| Crystal | Symmetry | Functional | Remark | ε(0) | measured |
|---|---|---|---|---|---|
| LaScAs2O8 | I-4m2 | DFT (PBE) | - | 20.7 | - |
| HfZrS4 | Pc | DFT (PBEsol) | doubtful | 24.3 | - |
| ZrHfO4 | I41/a | DFT (PBEsol) | - | 55.3 | Hf0.5Zr0.5O2 (orthorhombic Pca2_1 (ferroelectric), Pca21): static permittivity = 32 (film, 10 nm, 300 K, capacitance-electric field measurement) |
| sulvanite-type copper tantalum selenide | P-43m | DFT (PBE) | - | 7.1 | - |
| ScCu2InO4 | P-3m1 | DFT-LDA | doubtful | 10.9 | - |
| NaLi2N3C3O3 | Cm | DFT (PBE) | - | 8.0 | - |
| SnS2 (tin(IV) sulfide) | P42/nmc | PBE+D3(BJ) | doubtful | 11.5 | SnS2 (P-3m1): static permittivity = 6.2 (along c) |
| Os3RuP8 | C2/m | DFT (PBEsol) | doubtful | 30.3 | - |
| AuCl (gold monochloride) | I41/amd | PBE+D3(BJ) | - | 6.0 | - |
| Al3As2P | Cmc21 | revPBE | - | 11.1 | - |
| ordered ZrSn0.5Si0.5O4 | I-4m2 | DFT (PBE) | - | 36.6 | - |
| K2O6BrCl | R3m | r2SCAN+D3(BJ)-ATM | - | 5.8 | - |
| spinel disodium tungstate | - | DFT (PBEsol) | - | 6.0 | static permittivity = 5.6 (ceramic, microwave frequency) |
| YInSc2N4 | Pmm2 | DFT-LDA | doubtful | 59.1 | - |
| ordered K0.5Li0.5NbO3 | C2 | DFT (PBEsol) | - | 14.5 | - |
| ellisite (Tl3AsS3) | - | DFT (PBEsol) | doubtful | 25.4 | - |
| AgAuRe2O8 | I-4 | DFT (PBEsol) | doubtful | 12.0 | - |
| Sc2TiSiO7 | Cm | DFT (PBEsol) | - | 12.2 | - |
| ZrSi2N4 | Pm | DFT (PBE) | - | 12.3 | - |
| AlB3N4 | P-43m | DFT (PBE) | - | 8.8 | - |
| c-boron phosphide | - | DFT-LDA | doubtful | 9.3 | static permittivity = 11 (zincblende, 300 K) |
| 2H-gallium(III) phosphide | - | DFT (PBE) | doubtful | 12.5 | GaP (phase not stated): static permittivity = 11.147 (single crystal, 298 K, from oscillator fit to measured refractive index, extrapolated to zero frequency, far-infrared refractive index) |
| Ga3B3As5N | P31m | DFT (PBEsol) | doubtful | 13.0 | - |
| ZnSnO3 | C2/m | DFT (PBEsol) | doubtful | 14.4 | - |
| LiNCO | Cm | DFT (PBE) | - | 10.0 | - |
| YSc3In2N6 | Pmmm | DFT (PBEsol) | doubtful | 101.6 | - |
| ordered Mg0.25Cd0.75F2 | Pm-3m | DFT (PBEsol) | - | 9.4 | - |
| InAlS3 | R3c | DFT (PBEsol) | - | 18.1 | - |
| Si3GeO8 | P1 | DFT (PBEsol) | - | 3.7 | - |
| ordered GeZr0.5Ti0.5O4 | P2 | DFT (PBE) | - | 22.4 | - |
| ScGaN2 | C2/m | DFT (PBEsol) | - | 45.5 | - |
| rhombohedral LN | R3c | DFT (PBEsol) | - | 38.6 | static permittivity = 28 (single crystal, 298 K, component along modulating field) |